DFT results

[PET-OMAD-S (machine-learned potential)] tin dioxide (SnO2) (space group P41212), at 6 GPa: enthalpy relative to the P6222 phase = -820.5 meV atom⁻¹
[DFT (r2SCAN)] B1 cadmium telluride: DOS within ~0.2 eV of E_F = 0.339 states/eV per atom, average band velocity magnitude at E_F = 5.114 10⁵ m/s
[DFT-PBEsol] Cu2HgBr4 (space group I-42m) (remark: without LO-TO splitting): highest-frequency Γ mode without LO–TO splitting = 176 cm^-1
[r²SCAN+rVV10] Ti2HfPb3O9 (space group Cmmm) (remark: doubtful: it includes the strain energy of another functional's geometry): formation energy = -2.7 eV per atom
[PET-MAD-S 1.6 (machine-learned potential)] AgCaAs (space group P-62m), +0.8% biaxial strain in the (0001) plane: V/N = 22 Å^3/atom [expt.: unstrained AgCaAs (P-62m): volume 21.32 Å³/atom (diffraction)]
[DFT-PBE] Al (space group Fm-3m): DOS within ~0.2 eV of E_F = 0.389 states/eV per atom, average band velocity magnitude at E_F = 15.00 10⁵ m/s
[PW91] CuNiCo2 (space group I4/mmm): magnetization M = 1.0 Bohr magnetons per atom
[DFT-PBEsol] Ag3Li3PAs (space group P3m1), at 10 GPa: ΔV/V = -12.07 %
[DFT (LDA)] TiO2 (space group P3221): formation energy = -3.2 eV per atom [expt.: TiO2 (tetragonal): formation enthalpy -945.4 kJ/mol, or -3.266 eV/atom (298 K)]
[HSE06@PBE] BNO4 (space group P3121): calculated minimum vertical band gap = 7.942 eV
[MS2] In2CdGeO6 (space group P-6m2): DOS within ~0.2 eV of E_F = 0.077 states/eV per atom
[DFT-PBE] WRu2 (space group Fd-3m), on the lattice of NbRu2: DOS within ~0.2 eV of E_F = 1.403 states/eV per atom
[DFT-PBE] Ni2Hf3Si3 (space group Cmcm), +2.4% biaxial strain in the (100) plane: DOS within ~0.4 eV of E_F = 0.489 states/eV per atom
[DFT (LDA)] CaPt5 (space group P6/mmm): V/N = 17 Å^3/atom
[DFT (LDA)] t-selenium, +4.5% shear strain between [1-100] and [0001]: E_strain = 6.453 meV atom⁻¹, shear stress = 1.910 GPa
[PET-OMat-S (machine-learned potential)] Mg7Cd (space group P-6m2): bulk modulus = 35 GPa
[DFT-PBE] GeSiO4 (space group P-421m): V/N = 9 Å^3/atom
[DFT (r2SCAN)] SnSeS, sheet (remark: doubtful): ionization energy = 6.7 eV
[DFT-PBEsol] Ag2ZnSnS4 (space group I-42m), +0.75% biaxial strain in the (110) plane: V/N = 22 Å^3/atom
[r²SCAN+D3(BJ)] Hg2AsCl (space group R3m) (remark: doubtful): average band velocity magnitude at E_F = 3.300 10⁵ m/s
[r²SCAN+rVV10] InGaNAs (space group R3m), at 4 GPa: V/N = 17 Å^3/atom
[PET-OMAD-S (machine-learned potential)] BiAgLi2 (space group Pm-3m): bulk modulus = 42 GPa
[DFT-PBE] ZnCd3Te2Se2 (space group Cmm2), +0.5% biaxial strain in the (010) plane: m_h* (harmonic average over directions) = 0.138 m_0, E_strain = 0.244 meV atom⁻¹, average in-plane stress (σ_xx + σ_yy)/2 (tensile > 0) = 0.355 GPa
[DFT-PBE] Cu5Ag2Co (space group P3m1), -0.75% uniaxial strain along [1-100]: DOS within ~0.2 eV of E_F = 0.490 states/eV per atom, spin polarization ratio near the Fermi energy = -36.75 %, maximum local spin moment = 1.729 μ_B, E_strain = 0.334 meV atom⁻¹, tension-positive uniaxial stress = -0.995 GPa
[DFT (LDA)] zinc-blende NbN (space group F-43m) (remark: doubtful: it includes the strain energy of another functional's geometry): E − E(P63/mmc) = 519.1 meV atom⁻¹
[DFT-PBEsol] Zr2GeSiS2 (space group P-4m2): lowest zone-center optical phonon frequency (negative if imaginary) = 129.6 cm^-1
[DFT-PBEsol] TiZrSi2 (space group Pmc21): DOS within ~0.4 eV of E_F = 0.379 states/eV per atom
[DFT-PBEsol] Zn3Mg5S8 (space group R3m): formation energy = -1.1 eV per atom
[HSE06@PBE] BaSrNI (space group R3m): calculated minimum vertical band gap = 2.596 eV
[DFT (r2SCAN)] szomolnokite (H2FeSO5) (space group C2/c), +1.5% shear strain between [100] and [010] (remark: not the ground state): maximum local spin moment = 3.678 μ_B, E_strain = 0.222 meV atom⁻¹, shear stress = 0.410 GPa
[DFT-PBE] BaSrBi (space group I4/mmm): calculated E_gap = 0.0 eV
[MACE-MPA-0 (machine-learned potential)] Ru7Si4 (space group P-6m2): C44 = 54.74 GPa, Poisson's ratio (Hill) = 0.406, polycrystalline longitudinal elastic wave velocity v_l = 6.031 km/s, polycrystalline transverse sound velocity = 2.400 km/s, Debye temperature Θ_D from the average sound velocity = 335.2 K